DFT results

Q: What does revTPSS give for a sheet of WMoSe4 (+4.5% biaxial strain in its plane)?
A: The calculated smallest direct gap is 1.208 eV.

Q: What does HSE06@PBE give for an isolated sheet of SiP?
A: The calculated smallest direct gap is 2.615 eV.

Task: estimate the HSE06@PBE result for h-BN (P6₃/mmc) (-1% biaxial strain in the (0001) plane).
Answer: calculated smallest direct gap 4.925 eV
As measured, BN (hexagonal (layered), P63/mmc) has a smallest direct gap of 6.42 eV (film, 300 K, photocurrent excitation spectroscopy).

Task: estimate the WC result for tetragonal NbNaO₃ (P4/mbm).
Answer: calculated smallest direct gap 1.864 eV
Measurements on NbNaO3 (Pbcm) find a smallest direct gap of 4.45 eV (295 K, spectroscopic ellipsometry).

Task: estimate the GW (G0W0@PBE) result for TlKI₂ (P-3m1).
Answer: calculated smallest direct gap 4.402 eV

Task: estimate the mBJ result for Ga₄PAs₃ (Amm2).
Answer: calculated smallest direct gap 1.798 eV
Experiment gives Ga4PAs3 (alloy, F-43m) a band gap of 1.72 eV (film, photoluminescence).

Q: What does GW (G0W0@PBEsol) give for KInS2 (R-3m) (+1.5% biaxial strain in the (0001) plane)?
A: The calculated smallest direct gap is 3.086 eV.

Task: estimate the HSE06@PBE result for Pb2ZrSnO6 (Fm-3m) (on the lattice of Ba2ZrSnO6).
Answer: calculated smallest direct gap 3.666 eV